Computed values

[PBEsol] sodium thioarsenate (No. 31): VRH shear modulus G = 5.03 GPa, E_Hill = 14.06 GPa, VRH Poisson's ratio = 0.398, longitudinal sound speed in the polycrystalline material = 3.755 km s⁻¹, polycrystalline transverse sound velocity = 1.548 km s⁻¹
[optB86b-vdW] TaMnIrNi (Pmmm), on the lattice of VMnIrNi: near-Fermi-level density of states (DOS, window half-width ≈ 0.2 eV) = 0.870 states/eV per atom, mean Fermi velocity ⟨vF⟩ = 3.134 10⁵ m/s, spin polarisation in the vicinity of the Fermi level = 6.42 %, maximum local spin moment = 1.819 Bohr magnetons
[LDA] ZrNbRuC (No. 187): E_form = -0.45 eV atom⁻¹
[MS2] sodium tetrachloroindate (No. 82) (remark: doubtful: it includes the strain energy of another functional's geometry): E_form = -1.42 eV atom⁻¹
[PET-MAD-S 1.6 (machine-learned potential)] cadmium gallium telluride (No. 111): atomic volume = 32.7 A^3/atom [lab value: CdGa2Te4 (I-4): volume = 31.32 Å³/atom (diffraction)]
[PBEsol] AcRhH₆ (No. 166), -3% biaxial strain in the (0001) plane: theoretical band gap = 1.99 eV
[rVV10] NbCoMo₄ (No. 35), +1.6% biaxial strain in the (001) plane: near-Fermi-level density of states (DOS, window half-width ≈ 0.2 eV) = 0.779 states/eV per atom
[r2SCAN] HfAg₂In (No. 10) (remark: doubtful): lowest optical phonon frequency at Γ (imaginary shown as negative) = 37.10 cm⁻¹
[LDA] Pd4Se3S5 (P3m1) (remark: doubtful: it includes the strain energy of another functional's geometry): E_form = -0.37 eV atom⁻¹
[PBEsol] MnRh₂Al₃ (No. 123), +1.5% biaxial strain in the (001) plane, other dimensions held (remark: without LO-TO splitting): highest optical phonon frequency at Γ = 392 cm⁻¹
[PBEsol] CdCN2 (I-42d) (remark: without LO-TO splitting): highest optical phonon frequency at Γ = 2062 cm⁻¹
[r2SCAN] 2H-ScCuO2 (P63/mmc): lattice parameter a = 3.225 Å, c = 11.39 Å, mass density = 4.547 g/cm3, mean nearest-neighbour distance = 1.902 Å, average distance between Sc and its 6 nearest neighbours = 2.123 Å [lab value: a = 3.216, c = 11.408 Å (50 K, diffraction)]
[HSE06] Nb₆MoSn (No. 200): bulk modulus B0 = 194 GPa
[revM11] C40 chromium disilicide (No. 180), -1% biaxial strain in the (0001) plane: theoretical band gap = 6.15 eV [lab value: unstrained CrSi2 (P6222): band gap = 0.3 eV (300 K)]
[PET-OMat-S (machine-learned potential)] Ni2CuAl3 (Cmmm) (remark: without LO-TO splitting): highest optical phonon frequency at Γ = 330 cm⁻¹
[r2SCAN-L] Mg6LaSc (P4/mmm): near-Fermi-level density of states (DOS, window half-width ≈ 0.2 eV) = 0.552 states/eV per atom